Calculated properties

Task: estimate the PBE0@PBE result for ordered W<sub>0.5</sub>Mo<sub>0.5</sub>SeS (space group P3m1, trigonal) ((4,4) superlattice).
Answer: calculated band gap 1.82 eV
As measured, W0.5Mo0.5SeS (alloy, P63/mmc) has an optical gap of 1.74 eV (nanostructure, UV-Vis absorbance).

Q: What does DFT-PBE give for ordered Ta<sub>0.5</sub>Nb<sub>0.5</sub>C (space group P-3m1, trigonal)?
A: The calculated band gap is 0.00 eV.

Task: estimate the DFT (LDA) result for Ni<sub>2</sub>GeAl (space group P4/mmm, tetragonal).
Answer: calculated band gap 0.00 eV

Task: estimate the HSE06@PBE result for Sr<sub>2</sub>Ca<sub>2</sub>As<sub>2</sub>O (space group I4/mmm, tetragonal) ((1,1) superlattice).
Answer: calculated band gap 2.13 eV